Computed values

Crystal; Space group; Functional; Result; measured
CdZn3O4; P21; HSE06; "theoretical largest spacing between adjacent energy levels near the Fermi level 2.001 eV; theoretical energy gap between occupied and unoccupied states 2.001 eV"; CdZn3O4 (alloy, P63mc): band gap = 2.46 eV (film, near-band-edge luminescence)
ZrTeS₄; C2/m; r2SCAN+D3(BJ); theoretical electronic band gap 1.1 eV; -